DFT results

## ordered AlAs$_{0.5}$Sb$_{0.5}$ (space group No. 31), -1.5% uniaxial strain along [010]
GGA-PBEsol results
remark: without LO-TO splitting
maximum zone-center phonon frequency (no LO-TO splitting): 363 cm⁻¹

## wurtzite MgTe (space group P63mc)
GGA-PBE results
cell volume per atom: 34.4 A^3/atom
expt.: volume = 33.00 Å³/atom (diffraction)

## Cd$_{3}$SeTe$_{2}$ (space group No. 186)
DFT-LDA results
calculated min. direct gap: 0.300 eV

## Bi5SbTe6 (space group P3m1), +1.5% biaxial strain in the (0001) plane, other dimensions held
PBE+D3(BJ) results
elastic strain energy: 4.331 meV/atom
average in-plane stress (tensile positive): 1.366 GPa